TASK predicts that PbZrO3 (P4mm) (-2.25% biaxial strain in the (001) plane, other dimensions held) has a calculated band gap of 3.60 eV.
GGA-PBE gives RbFeTe2 (No. 15) (+0.75% (100) biaxial strain) (remark: doubtful) an average electron effective mass of 2.42 m_0.
r²SCAN predicts that wurtzite indium(III) nitride has a VRH shear modulus G of 56.65 GPa, an E_Hill of 149.7 GPa, an elastic constant C11 of 223.3 GPa, an elastic constant C12 of 110.2 GPa, an elastic constant C13 of 91.03 GPa and an elastic constant C33 of 227.9 GPa. When InN (P63mc) is measured, the C12 is 104 GPa (298 K). When InN (P63mc) is measured, the C11 is 225 GPa (film, grazing-incidence inelastic x-ray scattering), the C13 is 108 GPa (film, grazing-incidence inelastic x-ray scattering) and the C33 is 265 GPa (film, grazing-incidence inelastic x-ray scattering).
GGA-PBEsol gives In2AlAs3 (Imm2) an average volume per atom of 26.3 A^3/atom.